DFT results

| Formula | System | Functional | Calculated energy gap [eV] | measured |
|---|---|---|---|---|
| rock-salt SrS | +2.4% biaxial strain parallel to (001) | GW (G0W0 from LDA) | 4.07 | unstrained SrS (Fm-3m): band gap 4.1 eV |